DFT (LDA) predicts that the (010) surface of FeB4 in Pnnm (10.5 Å film) (remark: doubtful: it includes the strain energy of another functional's geometry) has a surface energy per unit area of 4.26 J m-2.

MACE-MPA-0 (machine-learned potential) gives C substituting for O (4-fold site) in KNb4O5F in P4/mmm (1 in 15) an energy of substitution of 4.43 eV.

PBE+D4 predicts that the (11-20) surface of AlGaO3 in R3c (9.7 Å film) (remark: doubtful: it includes the strain energy of another functional's geometry) has a surface energy per unit area of 2.05 J m-2.

PBE+D3(BJ) predicts that an antimony substitutional on molybdenum (Sb_Mo) (next to 3 S and 3 Te) in ordered MoS0.5SeTe0.5 in P3m1 (12.5% Sb doping) has an a-axis length of 3.330 Å, a c lattice constant of 12.94 Å, an average bond length at the dopant site (6 nearest neighbors) of 2.818 Å and a volume change per atom of 3.502 %.

HSE06@PBE gives wurtzite zinc telluride(11-20) surface in P63mc (8.7 Å thin film) a calculated smallest valence-to-conduction band gap at the same k-point of 2.793 eV. In the lab, ZnTe (P63mc) shows an optical gap of 3.13 eV (nanostructure, 1.5 nm, (11-20) face, UV-Vis absorption).

AM05 predicts that MoHfN2 in P-6m2 has a DOS within ~0.2 eV of EF of 0.436 states/eV per atom and a Fermi-surface average of vF of 4.631 10⁵ m/s.

SevenNet-l3i5 (machine-learned potential) gives a neutral O vacancy (next to 1 Ta and 1 Ti) in Ba2TiTaO6 in P4/mmm (30-atom cell, from the pure elements) an E_f of 6.22 eV.

PET-OMat-S (machine-learned potential) gives PdNiSi2 in Pmn21 (remark: without LO-TO splitting) a highest optical phonon frequency at Γ of 416 cm⁻¹.

BLYP predicts that fcc indium(110) surface (11.8 Å thin film) has a WF of 3.24 eV. In the lab, In (I4/mmm) shows a work function of 4.09 eV (polycrystal, photoelectric effect).

PBE+D3 predicts that Si12CN15 in Pm has a maximum spin magnetic moment on a single atom of 0.840 μ_B.

hybrid DFT (HSE06) predicts that the (101) surface of TlInSe2 in I4/mcm (7.6 Å film) has a calculated energy band gap of 1.82 eV. In experiments on bulk TlInSe2 (I4/mcm), the band gap is 1.21 eV (single crystal, indirect).

AM05 predicts that an isolated sheet of ordered Al0.75Ga0.25Se (remark: doubtful) has an electron affinity χ of 3.55 eV.

DFT (r2SCAN) gives rock-salt HfN in Fm-3m a DOS within ~0.4 eV of EF of 0.288 states/eV per atom, a Voigt–Reuss–Hill shear modulus of 171.6 GPa, an isotropic Young's modulus in the Voigt–Reuss–Hill (VRH) scheme of 430.5 GPa, a C11 of 639.1 GPa, a C12 of 119.0 GPa and a C44 of 129.1 GPa. Experiment gives HfN (Fm-3m) a shear modulus of 141 GPa (isotropic average), a Young's modulus of 420 GPa (ceramic, 298 K, stoichiometric, porosity unknown), a C11 of 679 GPa (rock salt), a C12 of 119 GPa (rock salt) and a C44 of 150 GPa (295 K, neutron scattering).

CHGNet 0.3.0+D3(BJ) (machine-learned potential) predicts that an isolated sheet of rhombohedral bismuth telluride (number of layers: 2) has a cleaving energy of 0.36 J m-2.

DFT (r2SCAN) gives CoIrGeSi(100) surface in P21 (9.3 Å thin film) (remark: doubtful: it includes the strain energy of another functional's geometry) a surface energy per unit area of 1.68 J m-2.

PW91 predicts that RuHfSr2O6(100) surface in I4/m (11.2 Å thin film) has a DOS within ~0.2 eV of EF of 0.209 states/eV per atom, a DOS spin polarization near EF of -99.26 % and a maximum spin magnetic moment on a single atom of 1.340 μ_B.

MACE-MPA-0 (machine-learned potential) gives SnSi7GeC7 in R3m a B0 of 156 GPa.

DFT (PBE) gives Ag2Au3 in Immm a DOS within ~0.2 eV of EF of 0.235 states/eV per atom.

DFT (PBEsol) gives the (100) surface of InGaS2 in Pmn21 (9.4 Å film) an electron affinity χ of 4.48 eV.

DFT (PBE) gives an isolated sheet of Sn2VS6 in C2/m (number of layers: 2) a maximum spin magnetic moment on a single atom of 1.006 μ_B.

PW91 gives ordered LiIn0.5Al0.5S2 in I-4 a calculated largest spacing between adjacent energy levels near the Fermi level of 2.973 eV and a calculated gap between the highest occupied and lowest unoccupied levels of 2.973 eV.

DFT (PBE) gives the (110) surface of Pb5S4Te in I4/m (13.4 Å film) an electron affinity χ of 3.46 eV.

DFT (r2SCAN) predicts that Si3CGe2 in P3m1 has a DOS within ~0.2 eV of EF of 0.111 states/eV per atom.

DFT (PBEsol) gives a neutral fluorine interstitial defect (F_i) in InSc2N3 in P-3m1 (pure-element reservoirs, 24-atom supercell) an E_f of 1.13 eV.

DFT (PBEsol) predicts that a neutral tin antisite on the germanium site (Sn_Ge) (next to 3 Ge and 1 Sn) in ordered Sn0.25Ge0.75 in R3m (28-atom supercell) has a DOS within ~0.4 eV of EF of 0.077 states/eV per atom.

DFT (PBEsol) predicts that TiRuHfN3 in Imm2 has a heat of formation of -1.17 eV/atom.

revPBE predicts that a thin (110)-oriented layer of AlZnPd (~8 Å thick) has a DOS within ~0.2 eV of EF of 0.382 states/eV per atom.

r2SCAN+D3(BJ) gives ordered InTe0.25Se0.25S0.5 in Cm a calculated energy band gap of 1.01 eV.

DFT (PBEsol) gives Ni3Co3FePt in C2/m a DOS within ~0.4 eV of EF of 1.089 states/eV per atom, a DOS spin polarization near EF of -58.41 %, a maximum spin magnetic moment on a single atom of 2.812 μ_B and an E_mix (ref. PtFeNi6 and PtFeCo6, both Fm-3m) of -0.860 meV/atom.

DFT (LDA) predicts that a neutral tin vacancy defect (Vac_Sn) (site 1 of 2) in Sn2ReMoS8 in P3m1 (36-atom supercell) has a DOS within ~0.4 eV of EF of 0.449 states/eV per atom.

rev-vdW-DF2 gives Si3GeCSn in Cm (remark: doubtful: the cell and its end members may not have kept one structure) an E_mix (ref. Si3Ge2Sn and Si3C2Sn, both Cm) of 60.36 meV/atom.

DFT (PBEsol) gives thortveitite-type magnesium pyrophosphate(110) surface (10.0 Å thin film) an electron affinity χ of 2.42 eV.